Simulation summary

With SevenNet-0 (machine-learned potential), we obtain for W₂CoCu (P4/mmm) (remark: without LO-TO splitting) a highest Γ-point phonon frequency of 219 cm^-1. With PBEsol, we obtain for cubic perovskite strontium zirconate (remark: without LO-TO splitting) a highest Γ-point phonon frequency of 570 cm^-1. Calculations on AgInCl₄ (C2/m) (+1.5% biaxial strain in the (100) plane, other dimensions held) with PBE+D3(BJ) (remark: without LO-TO splitting) yield a highest Γ-point phonon frequency of 276 cm^-1. Calculations on WS3 (Pm-3m) (+2.4% biaxial strain in the (111) plane) with GFN1-xTB (tight binding) (remark: without LO-TO splitting) yield a highest Γ-point phonon frequency of 407 cm^-1. Calculations on lanthanum bismuthide (Fm3̄m) (on the lattice of LaSb) with PBEsol (remark: without LO-TO splitting) yield a highest Γ-point phonon frequency of 120 cm^-1. With rev-vdW-DF2, we obtain for Pb₄C₃Ge (Amm2) (remark: without LO-TO splitting) a highest Γ-point phonon frequency of 456 cm^-1. Calculations on YSc₂InN₄ (I4̄m2) with PET-OMat-S (machine-learned potential) (remark: without LO-TO splitting) yield a highest Γ-point phonon frequency of 496 cm^-1. Calculations on alpha-tin (+1.6% uniaxial strain along [001]) with PET-OMAD-S (machine-learned potential) (remark: without LO-TO splitting) yield a highest Γ-point phonon frequency of 182 cm^-1. Experiment gives Sn (diamond cubic (alpha-Sn), Fd-3m) a highest zone-centre phonon of 198 cm⁻¹ (film, 300 K, Raman spectroscopy).